| crystal | symmetry | case | method | V/N [Å3/atom] | observed |
|---|---|---|---|---|---|
| AgCuGd2Ge2 | Pmn21 | - | r²SCAN | 20.5 | - |
| AgHg2AlSe4 | I-42m | - | r2SCAN+rVV10 | 26.6 | - |
| CuPd2La | Cmcm | - | GGA-PBE | 19.3 | - |
| SnPtBr6 | R-3 | - | rev-vdW-DF2 | 31.0 | - |
| beryllium carbonate | P4122 | - | r²SCAN | 10.1 | - |
| RbMnMoF6 | F-43m | - | GGA-PBE | 16.6 | - |
| SnInTm6 | Fm-3m | - | r²SCAN | 26.9 | - |
| Co6Ta5Hf2 | R-3m | - | r²SCAN | 14.4 | - |
| GaFeBaO4 | C2 | - | r2SCAN+rVV10 | 15.8 | - |
| RhSBr5 | P-1 | - | r2SCAN+rVV10 | 28.8 | - |
| OsTc2C | P-6m2 | - | r²SCAN | 12.0 | - |
| MnV4B2P | I4/mcm | - | r²SCAN | 10.5 | - |
| PbCs2O3 | Cmc21 | - | GGA-PBE | 23.7 | - |
| SrCs4S3 | Cmc21 | - | r²SCAN | 39.5 | - |
| Sr2CuFeO6 | Fm-3m | - | r2SCAN+rVV10 | 11.0 | - |
| KBaGeSi3 | P21 | no spin | r²SCAN | 25.5 | - |
| α-Fe2O3 | R-3c | - | r2SCANh | 10.0 | volume = 10.06 Å³/atom (diffraction) |
| KHfReO6 | Ima2 | - | r²SCAN | 17.0 | - |
| TaGdBa2Se6 | P21/c | - | GGA-PBE | 29.5 | - |
| CrFeNaO4 | Pc | - | r2SCAN+U | 12.0 | - |
| Li6O4 | P-3m1 | - | r2SCANh | 8.3 | - |
| SnBa4S5 | R-3m | - | r²SCAN | 31.5 | - |
| IrCoThSi2 | P4/nmm | - | r²SCAN | 16.6 | - |
| Nd2O2Te | P-3m1 | - | GGA-PBE | 21.5 | Nd2O2Te (I4/mmm): volume = 20.75 Å³/atom (diffraction) |
| CsBiO2 | C2/c | - | r2SCANh | 24.4 | - |
| Be2Co3Zr | P6/mmm | - | GGA-PBE | 11.4 | - |
| Bi4Na11 | Pm-3m | - | r²SCAN | 29.1 | - |
| Ni3Sr | R-3m | - | GGA-PBEsol | 17.6 | - |
| UBeBa2O6 | Fm-3m | - | r2SCAN+U | 13.5 | - |
| potassium periodate | I41/a | - | r²SCAN | 17.1 | volume = 17.49 Å³/atom (diffraction) |
| AlInBaSe4 | Ama2 | - | r2SCAN+rVV10 | 29.9 | - |
| SnNiF6 | R-3 | - | r²SCAN | 12.9 | volume = 13.18 Å³/atom (diffraction) |